First-principles data

* monoclinic KTlTeSe4 (No. 8): optB88-vdW calculated band gap 0.6 eV
* Mg2Zn3SSe4 (R3m), +1.6% biaxial strain in the (10-10) plane, other dimensions held: PET-OMat-S (machine-learned potential) energy relative to the unstrained cell 4.659 meV/atom, mean in-plane stress, positive in tension 1.857 GPa
* tetragonal Nb3W2V (No. 123): SevenNet-0 (machine-learned potential) bulk modulus 226 GPa
* InTa3B8 (P6/mmm): GGA-PBEsol calculated band gap 0.0 eV
* monoclinic MgCd2Se2Te (No. 8): r2SCAN0 calculated band gap 2.7 eV
* monoclinic In5GaAs2Sb4 (No. 5): GGA-PBEsol lowest optical phonon at the zone centre (negative if imaginary) 39.02 cm⁻¹
* Al2PSb (P3m1), +3% biaxial strain in the (0001) plane: mTASK calculated band gap 1.7 eV
* monoclinic Mg5CdO6 (No. 10): optB88-vdW calculated band gap 2.8 eV
* tetragonal Cs2MgH4 (No. 139): r2SCAN meta-GGA lattice constant a 4.292 Å, lattice constant c 14.85 Å, density 3.571 g/cm³, mean distance to the nearest neighbour 2.313 Å, shortest distance from Mg to its first shell of neighbours 1.938 Å, longest distance from Mg to its first shell of neighbours 2.146 Å [measured: a = 4.326, c = 14.76 Å (X-ray and neutron powder diffraction at ambient conditions)]
* monoclinic Ca2PdZn2 (No. 12): HSE06 hybrid DFT volume 23 Å³ per atom
* monoclinic CsRb2InBr2Cl2 (No. 10): vdW-DF-cx volume 39 Å³ per atom
* cubic Zr6AuAg (No. 200): GGA-PBEsol lowest optical phonon at the zone centre (negative if imaginary) 93.22 cm⁻¹, electron-phonon coupling constant λ 0.800, electrons' mean free path at 300 K 2.339 nm
* Co2NiAl2 (R3m): optPBE-vdW density of states within about 0.2 eV of the Fermi level 0.901 states/eV per atom, spin polarisation near the Fermi level -52.20 %, largest spin moment on one atom 0.967 μB
* 2H-NbS2 (No. 194), +1.2% biaxial strain parallel to (0001): rVV10 lowest optical phonon at the zone centre (negative if imaginary) 32.57 cm⁻¹
* hexagonal BaLaZn4 (No. 191): r2SCAN meta-GGA resistivity times mean free path, ρλ (along c) 36.71 10⁻¹⁶ Ω m²
* rhombohedral BaSr2Lu4O9 (No. 146): r2SCAN meta-GGA density 7.722 g/cm³, mean distance to the nearest neighbour 2.242 Å, lattice constant a 5.906 Å, lattice constant c 24.70 Å, mean distance from Ba to its 3 nearest neighbours 2.736 Å, mean distance from Sr to its 3 nearest neighbours 2.512 Å